Simulation summary

ZnAu2SiTe4 (I-4), H interstitial (H_i) / the study of a defect (r²SCAN, against HSE06's band edges) / ΔH_f of the defect at E_F = E_VBM + E_g/2 in its most favorable growth limit 1.51 eV
CsTa2WTeSe3S2 (Cm) / DFT (r2SCAN) / ρ 6.51 g/cm3 / formation energy with respect to competing phases 9 meV/atom / cohesive energy 5.04 eV per atom / electronic density of states at the Fermi level N(E_F) 0.36 per eV per atom
ordered In0.5Ga0.5F2 (Pnma) / DFT (r2SCAN) / atomic volume 15.0 Å³/atom
BeAl2SiN4 (I-4), (100) slab / DFT (r2SCAN) / E_surf 4.55 J/m2
TiSn6O8 (I-4) / r²SCAN+rVV10 / magnetic moment 0.00 μB/atom
Sr2CePtO6 (P21/c) / r²SCAN+U / atomic volume 14.1 Å³/atom
Pt2CuAg (R-3m) / DFT (r2SCAN) / shear modulus of elasticity 67 GPa / elastic modulus 181 GPa
In3AsSe6 (P-1) / r²SCAN+rVV10 / ρ 5.44 g/cm3 / formation energy with respect to competing phases 35 meV/atom / cohesive energy 3.23 eV per atom
Ce4Sn3 (I-43d) / r²SCAN+rVV10 / formation enthalpy -0.78 eV per atom
ordered Mg0.75Cd0.25Se (P-43m) / r²SCAN+rVV10 / magnetic moment 0.00 μB/atom
Cs2NaGdH4F2 (Imm2) / an estimate of Ce³⁺'s light (PBEsol ΔSCF and a learned potential's force constants, scaled to measurement) / estimated photon energy of 5d → 4f emission from trivalent cerium 2.48 eV
RaSm63 (Fm-3m) / DFT (r2SCAN) / ρ 7.34 g/cm3 / electronic density of states at the Fermi level N(E_F) 1.26 per eV per atom